| Compound | Space group | System | Functional | Remark | Result | expt. |
|---|---|---|---|---|---|---|
| Au2AgSn | Amm2 | - | r²SCAN+D3(BJ) | - | average volume per atom 19 Å^3/atom | - |
| RbInH4 | I-4m2 | on the lattice of RbGaH4 | DFT (PBEsol) | doubtful | mean nearest-neighbour distance 1.940 angstrom; mean distance between the indium site and the 4 closest atoms 1.760 angstrom | - |
| Al5BN6 | P3m1 | under 5 GPa pressure | r²SCAN+rVV10 | - | calculated minimum direct band gap 4.879 eV | - |
| CdSnO2 | P4/nmm | under 0.5 GPa pressure | PBE+D3(BJ) | - | conduction-band effective mass 0.60 mₑ | - |
| TlAl2CP | P4mm | - | rev-vdW-DF2 | - | lowest optical phonon frequency at Γ (imaginary shown as negative) 67.17 1/cm | - |
| MnZnO2 | Pm | on the lattice of CoZnO2 | SCAN | - | maximum site-projected spin moment 4.270 μ_B | - |
| Ba2TiTaO6 | P4/mmm | at 12 GPa | DFT (PBEsol) | - | unit cell dimension a 3.955 angstrom; unit-cell parameter c 7.899 angstrom; calculated density 8.057 g/cm³; mean nearest-neighbour distance 2.125 angstrom | - |
| YSc2InN4 | I-4m2 | uniaxial strain ∥ [110]: -1.6% | DFT (PBEsol) | - | unit cell dimension a 4.598 angstrom; unit-cell parameter c 9.281 angstrom; calculated density 5.919 g/cm³; mean nearest-neighbour distance 2.242 angstrom; shortest center-to-vertex distance in the Y coordination polyhedron 2.302 angstrom; distance from yttrium to the furthest atom in its first coordination sphere 2.399 angstrom | - |
| HfTiI8 | P2 | - | PET-OMAD-S+D3(BJ) (machine-learned potential) | - | formation energy per atom -1.2 eV per atom | - |
| InGa4AlAs6 | P3m1 | - | DFT-LDA | doubtful: the gap is so narrow that the bands may be crossed or inverted | calculated band gap Eg 0.1 eV | - |
| β-silicon nitride | - | - | DFT (PBE) | - | bulk modulus K 235 GPa | bulk modulus = 234 GPa (β, ceramic, hot-pressed, textured) |
| In4SbAs3 | P-43m | - | DFT-LDA | - | bulk modulus K 56 GPa | - |
| Ca2VNbO6 | P4/mmm | - | DFT (PBE) | - | density of states within about 0.2 eV of the Fermi energy 0.292 states/eV per atom; maximum site-projected spin moment 1.401 μ_B | - |
| CeC3O6H3 | R3m | +2% isotropic strain within the (0001) plane | DFT-LDA | - | total magnetic moment per atom 0.1 μ_B/atom | - |
| Mn3Co3Pt2 | P4mm | uniaxial strain ∥ [110]: -2.4% | DFT (r2SCAN) | not the ground state | total magnetic moment per atom 2.2 μ_B/atom | - |
| AlNbO4 (aluminum niobate) | Cmmm | +2.4% isotropic strain within the (010) plane | DFT (PBE) | - | average volume per atom 11 Å^3/atom | - |
| WMoTeSe3 | P1 | uniaxial strain ∥ [001]: +2% | optB88-vdW | - | conduction-band effective mass 0.72 mₑ | - |
| Sb (antimony) | P63/mmc | - | DFT (r2SCAN) | - | calculated density 6.803 g/cm³; mean nearest-neighbour distance 3.122 angstrom; unit cell dimension a 4.120 angstrom; unit-cell parameter c 4.043 angstrom; shortest interatomic distance involving Sb 3.122 angstrom | a = 3.33, c = 5.23 Å (diffraction); Sb (metallic, hexagonal, R-3m): density = 6.684 g/cm³ |
| Ba6Ru2CoO12 | Cm | - | PBE+U | - | average volume per atom 16 Å^3/atom | - |
| Mg3CdZn2O6 | Cm | - | PBEsol+D3(BJ) | - | conduction-band effective mass 0.24 mₑ | - |
| Ga3AlP3As | Cm | +3% isotropic strain within the (001) plane | PBEsol+D3(BJ) | - | average volume per atom 21 Å^3/atom | - |
| TaWS2Se2 | P-6m2 | - | WC | - | density of states within about 0.2 eV of the Fermi energy 0.456 states/eV per atom | - |
| ScSbSeTe2 | P21/m | - | DFT-LDA | - | formation energy per atom -0.8 eV per atom | - |
| Ba2LaSbO6 | Fm-3m | - | MACE-MPA-0+D3(BJ) (machine-learned potential) | - | average volume per atom 16 Å^3/atom | - |
| L12 Fe3Pt | - | under biaxial strain of +2% in the (001) plane, other dimensions fixed | DFT (r2SCAN) | - | density of states within about 0.2 eV of the Fermi energy 0.968 states/eV per atom; ⟨vF⟩ 2.813 10⁵ m/s; spin polarisation near the Fermi level -77.01 %; maximum site-projected spin moment 3.137 μ_B; ⟨σ∥⟩ (tension positive) 6.715 GPa | unstrained Fe3Pt (Pm-3m): ordered moment = 2.7 μB (for Fe) |
| TaTi3Si3Ge | Pm | - | PET-MAD-S 1.6 (machine-learned potential) | - | average volume per atom 15 Å^3/atom | - |
| HfNb2CN2 | I4mm | on the lattice of TiNb2CN2 | DFT (r2SCAN) | - | density of states within about 0.2 eV of the Fermi energy 0.293 states/eV per atom | - |
| NbSi6C7 | R3m | - | SevenNet-0 (machine-learned potential) | - | average volume per atom 11 Å^3/atom | - |
| HfZr3S8 | P1 | -0.8% uniaxial strain along [100] | CHGNet 0.3.0 (machine-learned potential) | - | energy relative to the unstrained structure 0.199 meV/atom; uniaxial stress (+ tensile, − compressive) -0.325 GPa | - |
| CdNi3O4 | Pm-3m | - | DFT-LDA | doubtful | maximum site-projected spin moment 0.000 μ_B | - |
| NiAs-type CrSb | P63/mmc | spins ferromagnetic | WC | - | total magnetic moment per atom 1.3 μ_B/atom | - |
| PdNiGeSi | Pmc21 | under biaxial strain of +2% in the (001) plane, other dimensions fixed | PET-MAD-S 1.6 (machine-learned potential) | - | energy relative to the unstrained structure 9.888 meV/atom; ⟨σ∥⟩ (tension positive) 5.349 GPa | - |